Calculated properties

Within GGA-PBEsol, a neutral vacant lanthanum site (Va_La) in LaScNiP2 [No. 186] (30-atom host supercell) is found to have a DOS within ~0.4 eV of E_F of 0.425 states/eV per atom. Within HSE, Ga2Al5As4Sb3 [R3m] is found to have a computed largest energy gap near the Fermi level of 0.524 eV and a computed gap between the highest occupied and lowest unoccupied levels of 0.524 eV. A neutral bismuth-on-arsenic antisite (Bi_As) in Pd5BiAs [No. 123] (28-atom supercell, referenced to the pure elements) was studied in optB88-vdW (remark: doubtful: it includes the strain energy of another functional's geometry), where its E_f equals 2.09 eV. Within vdW-DF3-opt2, the (001) surface of Co4CuSe8 [F-43m] (9.8 Å film) is found to have a workfunction of 5.50 eV. the MnCo4Al5(110) surface [No. 123] (8.0 Å thick film) was studied in GGA-PBEsol, where its nearest-neighbor distance averaged over all atoms equals 2.416 Å, its slab thickness between the outermost nuclei equals 6.230 Å and its closest atom–atom distance equals 2.377 Å. A neutral Al-on-Pt antisite in Mo3Co2PtAl2 [Pm] (32-atom cell) was studied in optB88-vdW, where its DOS within ~0.4 eV of E_F equals 0.940 states/eV per atom, its total spin magnetic moment of the cell equals 0.009 Bohr magnetons and its highest spin magnetic moment among all atomic sites equals 0.006 Bohr magnetons. Within r²SCAN+D3(BJ)-ATM, a neutral rhodium-on-zinc antisite (Rh_Zn) in Ca2Rh3Zn [No. 166] (24-atom supercell, referenced to the pure elements) is found to have an E_f of 0.09 eV. LaAlO3 [Imma] was studied in HISS, where its atomic volume equals 10.7 Å^3/atom. When LaAlO3 (Pm-3m) is measured, the volume is 11.11 Å³/atom (diffraction). Within r²SCAN, a neutral vacant ruthenium site (Va_Ru) (site 3 of 3) in Ru3IrCu2Al6 [No. 99] (48-atom host supercell) is found to have a DOS within ~0.4 eV of E_F of 0.380 states/eV per atom. Within DFT-LDA, Cs2Rb2OBr2 [No. 139] (remark: doubtful: it includes the strain energy of another functional's geometry) is found to have an E_f of -1.68 eV/atom. Within HSE, CsRb2MgBr5 [No. 71] (remark: doubtful) is found to have a hole effective mass (harmonic mean over directions) of 2.218 m0. the BaNiAuP(100) surface [No. 129] (3.9 Å thick film) was studied in HSE, where its computed band gap E_g equals 0.64 eV. the Ir2B3(10-10) surface [No. 194] (5.4 Å thick film) was studied in GGA-PBEsol, where its workfunction equals 5.25 eV. the Mg4Cu2Zn(0001) surface [No. 166] (14.1 Å thick film) was studied in HSEsol (remark: doubtful: it includes the strain energy of another functional's geometry), where its γ_surf equals 0.92 J/m^2. Within HSE, a gallium-for-zinc substitution (Ga_Zn) (4-fold site) in Ba2Zn3In2 [No. 12] (1 of 12 replaced) is found to have a substitution energy of -0.48 eV. A hydrogen-for-oxygen substitution (H_O) in dimagnesium silicate (Mg2SiO4) [No. 227] (1 of 32 replaced) was studied in r²SCAN, where its total spin magnetic moment of the cell equals 1 Bohr magnetons and its highest spin magnetic moment among all atomic sites equals 0.046 Bohr magnetons. Cs3ReO4 [No. 121] was studied in GGA-PBEsol, where its atomic volume equals 23.2 Å^3/atom. Within r²SCAN, the MnPtF6(10-10) surface [No. 148] (7.6 Å thick film) (remark: not the ground state) is found to have a nearest-neighbor distance averaged over all atoms of 1.895 Å, a slab thickness between the outermost nuclei of 8.506 Å and a closest atom–atom distance of 1.722 Å. Within HSE, the B2 ScZn(110) surface [No. 221] (4.7 Å thick film) is found to have a DOS within ~0.2 eV of E_F of 1.065 states/eV per atom. Sb substituting for Se (site 2 of 6) in BiAs3Se6 [P21/m] (1 in 24) was studied in DFT-LDA (remark: doubtful), where its computed largest energy gap near the Fermi level equals 0.352 eV. Within r²SCAN+SOC, Ba4Sr3Ca2 [No. 12] is found to have an E_f of 0.02 eV/atom. Within HSE, the ZrNiCuSi2(100) surface [No. 119] (7.4 Å thick film) is found to have a workfunction of 4.42 eV. Within r²SCAN, the ScIn3GaN5(100) surface [No. 44] (6.9 Å thick film) (remark: doubtful: the cells may differ in a second way, such as a distortion that only some of them made, so their differences needn't come from the stated change) is found to have a computed minimum direct band gap of 1.010 eV. Sc2Mn2Fe3CoC2 [No. 69] was studied in HSE12, where its DOS within ~0.4 eV of E_F equals 0.230 states/eV per atom, its spin polarisation of the electronic states near the Fermi level equals -20.66 % and its highest spin magnetic moment among all atomic sites equals 3.287 Bohr magnetons.